Crystal	Symmetry	Functional	Remark	Result	experiment
In31NbTe16Se32	Cm	r2SCAN+rVV10	-	ΔE_f -0.56 eV/atom	-
Sr7Mn6O19	C2/m	r2SCAN meta-GGA	-	maximum on-site magnetic moment 2.36 Bohr magnetons; μ_0M 0.00 T; energy of the lowest non-ferromagnetic order relative to the ferromagnetic state -88 meV per magnetic atom	-
Li2In2SiS6	Cc	DD-r2SCANH with spin-orbit coupling	-	theoretical band gap 3.94 eV	optical gap 3.61 eV (at an unstated temperature)
Ca2PdZn2(011) surface	Immm	r2SCAN+rVV10	-	E_surf 0.93 J m⁻²	-
Sc4Sb3Se	Cmmm	RPBE	+0.38 eV on another face	DFT-RPBE adsorption energy E_ads of H 0.62 eV	-
Sc5Sn(010) surface	Cmcm	r2SCAN meta-GGA	on (010), next to Sc	r2SCAN E_act for N2_ads dissociation 0.00 eV; r2SCAN dissociative adsorption energy of N2 (adjacent fragments) -7.81 eV	-
CaCuGe2O6	C2/c	r2SCAN meta-GGA	-	mean atomic volume 11.9 Å³ per atom	CaCuGe2O6 (P21/c): volume 11.73 Å³/atom (200 K, diffraction)
DyMg2Cr3S8	R-3m	HSE06 hybrid DFT	4f levels left out	theoretical minimum direct band gap 2.70 eV	-